First-principles data

1. AsCrS in No. 198: DFT-r2SCAN volume 18 Å³ per atom
2. CaTi2Ga4 in I4/mmm: DFT-r2SCAN volume 18 Å³ per atom
3. GaLa6Sn2 in No. 189: DFT-r2SCAN volume 34 Å³ per atom
4. Au2CaGe2 in No. 139: DFT-r2SCAN volume 20 Å³ per atom; vs experimental value: volume = 20.08 Å³/atom (diffraction)
5. Au2BaMg in No. 62: DFT-r2SCAN volume 27 Å³ per atom
6. F6KTlW in No. 163: r2SCAN+U volume 20 Å³ per atom
7. Na4P4SiSr2 in No. 9: DFT-r2SCAN volume 25 Å³ per atom
8. NaNF in P21/c: DFT-r2SCAN volume 15 Å³ per atom
9. AlInMoO6 in No. 102: DFT-r2SCAN volume 11 Å³ per atom
10. Cs2I6InY in No. 225: r2SCAN+rVV10 volume 49 Å³ per atom
11. Ni2Sc3Si2 in No. 57: DFT-r2SCAN volume 16 Å³ per atom
12. Sr2CaPt4Zn3 in P-4m2: DFT-r2SCAN volume 21 Å³ per atom
13. C11H12ClF3N2O2RuS in P-1: r2SCAN+rVV10 volume 11 Å³ per atom
14. CeI4O12 in No. 86: r2SCAN+rVV10 volume 15 Å³ per atom; vs experimental value: volume = 15.34 Å³/atom (diffraction)
15. F7KTl2Zn2 in No. 139: DFT-r2SCAN volume 15 Å³ per atom
16. Au2BiGe in No. 166: DFT-r2SCAN volume 22 Å³ per atom
17. AmCs3F8 in No. 139: DFT-r2SCAN volume 22 Å³ per atom
18. B2Fe2Ho in No. 139: DFT-r2SCAN volume 12 Å³ per atom
19. K2O6Sr2Te in No. 12: DFT-r2SCAN volume 18 Å³ per atom
20. Ge3La7 in No. 186: DFT-r2SCAN volume 32 Å³ per atom
21. CaLaY2 in No. 160: DFT-r2SCAN volume 37 Å³ per atom
22. B4Ti3W3 in No. 38: DFT-r2SCAN volume 11 Å³ per atom
23. BY in No. 63: r2SCAN+rVV10 volume 18 Å³ per atom
24. As2C2Hf3Ta in No. 156: DFT-r2SCAN volume 15 Å³ per atom